wurtzite InN (P63mc), -2% biaxial strain in the (10-10) plane by GFN1-xTB (tight binding) => mean atomic volume 17 Å3/atom; vs expt.: unstrained InN (P63mc): volume = 15.39 Å³/atom (diffraction)
Ba2SrSn3O9 (No. 164) by MACE-MPA-0 (machine-learned potential) => mean atomic volume 14 Å3/atom
sodium sulfide (No. 194) by PBE+D4 => mean atomic volume 20 Å3/atom; vs expt.: Na2S (Fm-3m): volume = 23.39 Å³/atom (diffraction)
CdZn2Te3 (No. 20), +1.5% biaxial strain in the (100) plane by revPBE+D3 => mean atomic volume 31 Å3/atom
L21 VFe2Al by r2SCAN meta-GGA => mean atomic volume 11 Å3/atom
TiMoSi4 (No. 67) by GGA-PBE => mean atomic volume 14 Å3/atom
HfTiTa2O8 (No. 21) by GGA-PBEsol => mean atomic volume 13 Å3/atom
In7GaTeSe7 (No. 156) by PET-MAD-S 1.6+D3(BJ) (machine-learned potential) => mean atomic volume 29 Å3/atom
Co3Au3PdZn (No. 99) by GGA-PBEsol => mean atomic volume 14 Å3/atom
greenockite (cadmium sulfide), -1.2% biaxial strain in the (11-20) plane by Stillinger-Weber (force field) => mean atomic volume 24 Å3/atom; vs expt.: unstrained CdS (P63mc): volume = 25.12 Å³/atom (diffraction)
BePr3PSe4 (No. 215) by GGA-PBEsol => mean atomic volume 26 Å3/atom
NiCdGa4Bi4 (No. 21) by GGA-PBEsol => mean atomic volume 24 Å3/atom
Ga3NO3 (P63/m), -2.4% biaxial strain in the (10-10) plane by GGA-PBEsol => mean atomic volume 13 Å3/atom
Cd2Fe2Ta2O9 (P-3c1) by PBE+U => mean atomic volume 13 Å3/atom
CdMnSSe (No. 160), -1% biaxial strain in the (0001) plane by GGA-PBEsol => mean atomic volume 19 Å3/atom
SnGeSi2O8 (Immm) by GGA-PBEsol => mean atomic volume 9 Å3/atom
Pt2Ru3 (No. 139) by GGA-PBE => mean atomic volume 14 Å3/atom
MnS (P63/mmc) by SevenNet-0 (machine-learned potential) (remark: not the ground state) => mean atomic volume 13 Å3/atom; vs expt.: MnS (F-43m): volume = 21.95 Å³/atom (diffraction)
Cs2Zn3ZrF12 (No. 166), +3.6% biaxial strain in the (0001) plane by DFT-LDA => mean atomic volume 16 Å3/atom
Ru2IrCuAl4 (No. 47) by SevenNet-l3i5 (machine-learned potential) => mean atomic volume 13 Å3/atom
Mg2Cd2SeTe3 (Cm), +0.8% uniaxial strain along [001] by PET-OMAD-S+D3(BJ) (machine-learned potential) => mean atomic volume 31 Å3/atom
PbHfO2S (No. 123), at 12 GPa by DFT-LDA => mean atomic volume 15 Å3/atom
rock-salt KBr (Fm-3m) by GGA-PBEsol => mean atomic volume 35 Å3/atom; vs expt.: volume = 35.69 Å³/atom (diffraction)
SbGa2AlN4 (No. 111) by GGA-PBEsol => mean atomic volume 13 Å3/atom
HfMo2N3 (No. 12), +1.6% uniaxial strain along [010] by r2SCAN meta-GGA => mean atomic volume 11 Å3/atom
ordered Sn0.5Ge2.5N4 (No. 216), -1.6% uniaxial strain along [001] by PET-MAD-S 1.6 (machine-learned potential) => mean atomic volume 10 Å3/atom
Cd5SSe2Te2 (No. 160), -3% biaxial strain in the (0001) plane by Stillinger-Weber (force field) => mean atomic volume 28 Å3/atom
Hf2Pd (No. 139) by PET-OMat-S (machine-learned potential) => mean atomic volume 20 Å3/atom; vs expt.: volume = 19.48 Å³/atom (diffraction)
Mo3ReS8 (No. 187) by GFN1-xTB (tight binding) (remark: doubtful: it relaxed to a cell whose proportions differ from the given one's by over 8%) => mean atomic volume 18 Å3/atom
rhombohedral aluminum fluoride by revPBE => mean atomic volume 12 Å3/atom; vs expt.: volume = 10.92 Å³/atom (diffraction)
ordered PbS0.5Se0.5 (No. 166) by GGA-PBE => mean atomic volume 28 Å3/atom
Rb2PdF6 (No. 225), -2% biaxial strain in the (001) plane by rev-vdW-DF2 => mean atomic volume 17 Å3/atom; vs expt.: unstrained Rb2PdF6 (Fm-3m): volume = 17.48 Å³/atom (diffraction)